According to DFT-r2SCAN, Be1 Hf3 In1 (Pm-3m) has a formation energy of 0.03 eV/atom.
According to DD-r2SCANH with spin-orbit coupling, Br1 Nb1 S1 (R3m) has an excess of the smallest direct bandgap over the fundamental bandgap at the DD-r2SCANH level of 0.02 eV.
At the DFT-r2SCAN level, Cr1 O6 Pt1 Sr2 (P2₁/c) shows a ρ_calc of 7.29 g/cm^3, an E_hull (compound itself excluded from the hull) of 117 meV/atom and an atomization energy per atom of 5.14 eV/atom.
When Li2BaGeS4 (I-42m) is measured, the band gap is 3.66 eV (powder). According to DFT-HSE06, Li2BaGeS4 (I-42m) has a computed smallest valence-to-conduction band separation at the same k-point of 3.22 eV.
According to DFT-r2SCAN, H2 N3 Nb4 Re1 (P-6m2) has a V/N of 10.1 Å3/atom.
At the DFT-r2SCAN level, Hf1 Ni1 Os2 (P4/mmm) shows a G of 112 GPa and an E-modulus of 296 GPa.
According to r2SCAN fit to orders, Monte Carlo, F6 Mn1 V1 (R-3) (transition: Curie) has a Curie temperature from energy mapping of 130 K.
At the DFT-r2SCAN level, Bi2 Er2 Ni1 (R3m) (remark: the crystal is unstable) shows an energy liberated on incorporation of O₂ of 11.05 eV per molecule.
Measurements on O3 Sb2 (Pccn) find an optical gap of 3.3 eV (orthorhombic). At the DFT-r2SCAN level, O3 Sb2 (Pccn) shows a computed VBM–CBM gap of 2.65 eV.
According to DFT-PBE, Cs3 I1 O1 (P6₃/mmc) has a formation energy of -1.27 eV/atom.
At the r2SCAN+rVV10 level, Br3 Gd1 Xe1 (I4₁32) shows a computed smallest valence-to-conduction band separation at the same k-point of 3.53 eV.
According to DFT-PBE, B2 C2 Ce1 (P4/mbm) has a ρ_calc of 5.66 g/cm^3, an E_hull (compound itself excluded from the hull) of -6 meV/atom, an atomization energy per atom of 6.95 eV/atom and a DOS at EF of 0.98 per eV per atom.
According to r2SCAN+rVV10, Sr3ThAs2Te2 (R-3m) has a ρ_calc of 5.71 g/cm^3, an E_hull (compound itself excluded from the hull) of 30 meV/atom and an atomization energy per atom of 4.71 eV/atom.
At the r2SCAN+rVV10 level, GdBiI6 (R-3) shows a maximum on-site magnetic moment of 7.01 μB, a saturation magnetisation μ_0M_s of 0.25 T and a lowest energy among non-FM spin configurations, referenced to FM of 0.0 meV per magnetic atom.
According to r2SCAN+rVV10, K2TiV2O8 (P-3m1) has a net magnetization of 0.00 Bohr magnetons per atom.
At the the Bethe-Salpeter equation (on r2SCAN's bands) level, B1 K3 P2 (P4₂/mnm) (gap: HSE06) shows a lowest singlet exciton binding energy from the Bethe–Salpeter equation of 0.742 eV, an energy of the first bright exciton relative to the lowest singlet exciton of 542 meV, a total oscillator strength per unit volume of the lowest-energy bright exciton of 2.37 per nm³, a polarization-maximized oscillator strength of the lowest bright excitonic transition of 3.6 per nm³ and a singlet–triplet exchange splitting of the lowest exciton of 421.2 meV.
According to PBEsol, quasi-harmonic to first order, brannerite-type CdV₂O₆ (C2/m) has an orientationally averaged linear TEC α at T = 300 K (GGA-PBEsol) of 14.6 ×10⁻⁶ K⁻¹, a linear thermal expansivity α averaged from 300 K to 1000 K using the PBEsol functional of 15.6 ×10⁻⁶ K⁻¹, a GGA-PBEsol mean Grüneisen coefficient at 300 K of 1.28 and an isochoric thermal pressure coefficient at 300 K calculated with the PBEsol functional of 3.36 MPa/K.
According to r2SCAN+U, Li3 O10 Si2 V2 (Cm) has a formation energy of -2.67 eV/atom.
According to DFT-r2SCAN, Ag2 Sr1 (P6/mmm) has a net magnetization of 0.00 Bohr magnetons per atom.
According to DFT-r2SCAN, Co2 Fe1 Mn1 (F-43m) has a maximum on-site magnetic moment of 3.17 μB, a saturation magnetisation μ_0M_s of 2.42 T, an abs((N_↑ − N_↓)/(N_↑ + N_↓)) at EF of 36 % and a lowest energy among non-FM spin configurations, referenced to FM of 138 meV per magnetic atom.
According to r2SCAN+rVV10, Fe1 Ga2 Se4 (P-42m) has a formation energy of -0.60 eV/atom.
At the DFT-r2SCAN level, Co2 Pd2 Tc1 (P6₃/mmc) shows a V/N of 13.3 Å3/atom.
At the DFT-r2SCAN level, S6 Sc1 Ti3 (Cmc2₁) (remark: the magnetic order is undecided) shows a net magnetization of 0.00 Bohr magnetons per atom.
At the DFT-r2SCAN level, Ga3 K2 Te4 (C2/m) shows a net magnetization of 0.00 Bohr magnetons per atom.